{"formula": "Bi4SbO4Br", "sg": "No. 12", "xc": "MACE-MPA-0 (machine-learned potential)", "bulk modulus [GPa]": 67}
{"formula": "Nb2AsP", "sg": "No. 44", "xc": "PET-OMAD-S (machine-learned potential)", "bulk modulus [GPa]": 167}
{"formula": "Al3As2Sb", "sg": "No. 156", "xc": "PET-OMat-S (machine-learned potential)", "bulk modulus [GPa]": 59}
{"formula": "NbAs2 (niobium diarsenide)", "sg": "No. 205", "xc": "PET-MAD-S 1.6 (machine-learned potential)", "remark": "doubtful: the cell is unstable against strain in DFT", "bulk modulus [GPa]": 113}
{"formula": "tungsten rhenium oxide (WReO6)", "sg": "No. 123", "xc": "DFT-PBEsol", "bulk modulus [GPa]": 252}
{"formula": "TaWO5", "sg": "Amm2", "xc": "CHGNet 0.3.0 (machine-learned potential)", "bulk modulus [GPa]": 166}
{"formula": "Ti2NbAl5 intermetallic", "sg": "No. 25", "xc": "PET-OMat-S (machine-learned potential)", "bulk modulus [GPa]": 116}
{"formula": "In2Ga2SSe3", "sg": "No. 156", "xc": "PBE+D3(BJ)", "bulk modulus [GPa]": 29}
{"formula": "strontium cadmium fluoride (SrCd2F6)", "sg": "No. 164", "case": "on the lattice of SrCa2F6", "xc": "DFT-PBEsol", "bulk modulus [GPa]": 87}
{"formula": "Zr3Ge3N8", "sg": "No. 44", "xc": "DFT-PBEsol", "bulk modulus [GPa]": 182}
{"formula": "Ca6O4SeS", "sg": "No. 164", "xc": "SevenNet-0 (machine-learned potential)", "bulk modulus [GPa]": 72}
{"formula": "HfZr2TiN4", "sg": "Imma", "case": "Imma order with 62% unlike pairs", "xc": "PET-OMAD-S (machine-learned potential)", "bulk modulus [GPa]": 242}
{"formula": "Mo (molybdenum)", "xc": "SevenNet-l3i5 (machine-learned potential)", "bulk modulus [GPa]": 272, "expt.": "bulk modulus 264 GPa (bcc)"}
{"formula": "rock-salt germanium(II) selenide", "xc": "PET-MAD-S 1.6 (machine-learned potential)", "bulk modulus [GPa]": 58, "expt.": "GeSe (Pnma): bulk modulus 37.9 GPa"}
{"formula": "InGaAl2Se6", "sg": "R3", "xc": "MACE-MPA-0+D3(BJ) (machine-learned potential)", "bulk modulus [GPa]": 72}
{"formula": "scandium aluminum nitride (Sc3AlN4)", "sg": "No. 12", "xc": "MACE-MPA-0 (machine-learned potential)", "bulk modulus [GPa]": 220}